{"formula": "tetragonal Ta₄N₃", "sg": "I4/mmm", "case": "+0.8% [001] uniaxial strain", "xc": "HSE", "theoretical band gap [eV]": 0.0}
{"formula": "tetragonal YLiSe₂", "sg": "P4/mmm", "xc": "evGW@r2SCAN", "theoretical band gap [eV]": 1.8}
{"formula": "monoclinic SnSc₂Te", "sg": "C2/m", "xc": "HSE", "theoretical band gap [eV]": 0.0}
{"formula": "rhombohedral HfLa₂MgO₆", "sg": "R3̄", "case": "cell parameters taken from MgLa₂GeO₆", "xc": "HSE", "theoretical band gap [eV]": 6.4}
{"formula": "trigonal SnCdMgS₃", "sg": "P3m1", "case": "biaxially strained by +0.5% in the (112̄0) plane", "xc": "HSE", "theoretical band gap [eV]": 1.2}
{"formula": "chalcopyrite CuBSe₂", "case": "biaxially strained by +1.5% in the (001) plane", "xc": "HSE12", "theoretical band gap [eV]": 2.6}
{"formula": "rhombohedral AlSc₂RhS₆", "sg": "R3̄", "xc": "DD-PBE0", "theoretical band gap [eV]": 1.1}
{"formula": "rhombohedral LuFrSe₂", "sg": "R3̄m", "xc": "HSE", "theoretical band gap [eV]": 2.7}
{"formula": "tetragonal WCr₃Sb₈", "sg": "P422", "case": "(110) in-plane biaxial strain of -3.6%, no out-of-plane cell relaxation", "xc": "optB88-vdW", "theoretical band gap [eV]": 0.0}
{"formula": "orthorhombic IrTaSi₂", "sg": "Pmc2₁", "xc": "HSE03", "theoretical band gap [eV]": 0.0}
{"formula": "rhombohedral bismuth telluride", "sg": "R3̄m", "case": "under uniaxial strain of +3% in the [112̄0] direction, other dimensions fixed", "xc": "RS-DDH", "theoretical band gap [eV]": 0.6, "expt.": "unstrained Bi2Te3 (rhombohedral, R-3m): band gap 0.14 eV (ceramic, 300 K, FTIR optical absorption)"}
{"formula": "tetragonal CuWTi₂", "sg": "P4/mmm", "xc": "r2SCAN-L", "theoretical band gap [eV]": 0.0}
{"formula": "rhombohedral ordered Cs₀.₅K₀.₅H", "sg": "R3m", "case": "cell parameters taken from RbKH₂", "xc": "HSE", "theoretical band gap [eV]": 3.7}
{"formula": "stannite CdCu₂GeTe₄", "xc": "PBE0", "theoretical band gap [eV]": 1.3}
{"formula": "rhombohedral SnSiO₃", "sg": "R3̄", "xc": "DD-r2SCANH", "theoretical band gap [eV]": 3.5}
{"formula": "MgMnPt4Au2N2", "sg": "I4/mmm", "case": "on the lattice of MgMnNi4Au2N2", "xc": "HISS", "theoretical band gap [eV]": 0.0}